crystal	symmetry	system	experiment	functional	V/N [A^3/atom]
VMn2O6	Cmce	-	-	PBE+U	10.3
titanium monoselenide	P63/mmc	-	volume 17.06 Å³/atom (diffraction)	DFT-PBEsol	16.5
BaCuHfO4	I4mm	at 8 GPa	-	DFT-PBEsol	12.5
manganese phosphide	Pnma	-	volume 12.34 Å³/atom (diffraction)	SevenNet-l3i5 (machine-learned potential)	11.9
InGaZnO4	R3m	-2% uniaxial strain along [11-20]	-	DFT-PBEsol	11.6
ScInGa2O6	P-3m1	-2% biaxial strain in the (10-10) plane	-	DFT-PBE	11.5
layered perovskite distrontium ruthenate	-	-3% biaxial strain in the (001) plane	unstrained Sr2RuO4 (I4/mmm): volume 13.64 Å³/atom (diffraction)	CHGNet 0.3.0 (machine-learned potential)	13.6
MgAc4HgGe2	R-3m	-	-	DFT-r2SCAN	31.6
Cs6OCl4	R-3c	-1% uniaxial strain along [0001]	unstrained Cs6OCl4 (R-3c): volume 38.18 Å³/atom (diffraction)	DFT-r2SCAN	38.9
HgBa2CuO4	P4/mmm	-1.5% biaxial strain in the (001) plane	-	DFT-PBEsol	17.4
NiCoAl2	P4/mmm	-	-	DFT-PBE	11.9
Bi2InGaO6	P-6m2	at 3 GPa	-	PET-MAD-S 1.6 (machine-learned potential)	14.0
cubic SrTiO3	Pm-3m	+1.5% biaxial strain in the (111) plane	unstrained SrTiO3 (Pm-3m): volume 11.91 Å³/atom (diffraction)	PET-OMAD-S (machine-learned potential)	12.0
RbGaCuAs2	P-4m2	at 4 GPa	-	DFT (LDA)	23.2
Ga4AlP5	R3m	-	-	DFT-PBEsol	20.2
Mo3Al8	C2/m	-	-	DFT-PBEsol	14.8
Ni2In-type calcium hydride	-	-	CaH2 (Pnma): volume 12.23 Å³/atom (293 K, diffraction)	PET-MAD-S 1.6 (machine-learned potential)	11.1
Zr3Al3C5	P63/mmc	at 3 GPa	-	DFT-r2SCAN	12.0
rutile (titanium dioxide)	-	-1.5% biaxial strain in the (001) plane	unstrained TiO2 (P42/mnm): volume 10.39 Å³/atom (diffraction)	DFT-PBE	10.4
KTiSSe	Pmm2	-	-	DFT (LDA)	28.2
GaAl3N4	Cm	-	-	PET-OMAD-S (machine-learned potential)	10.7
Li2NiIn	F-43m	-1.2% biaxial strain in the (111) plane	-	DFT-PBEsol	14.1
In5P3As2	R3m	+1.5% uniaxial strain along [0001]	-	SevenNet-0 (machine-learned potential)	27.8
La2TiAl3O9	Cmmm	-	-	MACE-MPA-0 (machine-learned potential)	10.6